Compound	Space group	Method	Calculated band gap [eV]	experiment
Ga2AlAs3	Cc, No. 9	HSE	1.86	-
NiGeRuO5	P-1, No. 2	r2SCAN+U	0.22	-
BaIr(PO4)2	C2/m, No. 12	HSE	1.56	-
Na2FeRuO6	P21/c, No. 14	r2SCAN+U	0.00	-
VWO4	I41md, No. 109	r2SCAN+U	0.00	-
Ca3NbO5	P21	r²SCAN	1.49	-
Ni2TaSi	Pmc21, No. 26	r²SCAN	0.00	-
orthorhombic LuMnO3	-	HSE	2.73	LuMnO3 (P63cm): band gap = 1.1 eV (single crystal, onset of optical conductivity)
AuSn2SiAs3	R3m, No. 160	r2SCAN+rVV10	0.00	-
ordered In0.5Ga0.5N	Pna21, No. 33	r²SCAN	0.98	In0.5Ga0.5N (alloy, wurtzite, P63mc): band gap = 1.75 eV (film, 295 K, optical absorption)
Mn4Al2B4PoO12	I-42m	r2SCAN+U	3.34	-
Li2Hf2IrPtAlSn	R3m, No. 160	HSE	1.97	-